Within SevenNet-l3i5 (machine-learned potential), Pb3CdSn2S6 (space group C2/m) (remark: without LO-TO splitting) is found to have a highest optical phonon frequency at Γ of 244 cm-1.

Within DFT (r2SCAN), orthorhombic CoPdB2 (space group Amm2) (remark: without LO-TO splitting) is found to have a highest optical phonon frequency at Γ of 760 cm-1.

rhombohedral Ga4AlNSb4 (space group R3m) was studied in SevenNet-0 (machine-learned potential) (remark: without LO-TO splitting), where its highest optical phonon frequency at Γ equals 566 cm-1.

Within DFT (PBEsol), trigonal In5AlAs2Sb4 (space group P3m1) (remark: without LO-TO splitting) is found to have a highest optical phonon frequency at Γ of 334 cm-1.

Within hybrid DFT (HSE06), rhombohedral SrCaPt3Zn (space group R3m) (at 20 GPa) (remark: without LO-TO splitting) is found to have a highest optical phonon frequency at Γ of 300 cm-1.

tetragonal ordered Si1.5Ge0.5C (space group I-4m2) was studied in DFT (PBEsol) (remark: without LO-TO splitting), where its highest optical phonon frequency at Γ equals 733 cm-1.

tetragonal CeFeGe3 (space group I4mm) (-2% uniaxial strain along [001]) was studied in CHGNet 0.3.0 (machine-learned potential) (remark: without LO-TO splitting), where its highest optical phonon frequency at Γ equals 272 cm-1.

tetragonal CsAgPo (space group P4/nmm) (+1% biaxial strain in the (001) plane) was studied in CAM-B3LYP+SOC (remark: without LO-TO splitting), where its highest optical phonon frequency at Γ equals 80 cm-1.

hexagonal Sc3Pb (space group P6_3/mmc) was studied in hybrid DFT (HSE06) (remark: without LO-TO splitting), where its highest optical phonon frequency at Γ equals 237 cm-1.

Measurements on CsAuF6 (R-3) find a highest zone-centre phonon of 640 cm⁻¹ (powder, infrared absorption). Within hybrid DFT (HSE06), rhombohedral CsAuF6 (cesium hexafluoroaurate) (space group R-3m) (remark: without LO-TO splitting) is found to have a highest optical phonon frequency at Γ of 641 cm-1.

tetragonal MoIr (space group P4/mmm) was studied in hybrid DFT (HSE06) (remark: without LO-TO splitting), where its highest optical phonon frequency at Γ equals 166 cm-1.

Within DFT (LDA), cubic Cs2PdH6 (space group Fm-3m) (remark: without LO-TO splitting) is found to have a highest optical phonon frequency at Γ of 1970 cm-1.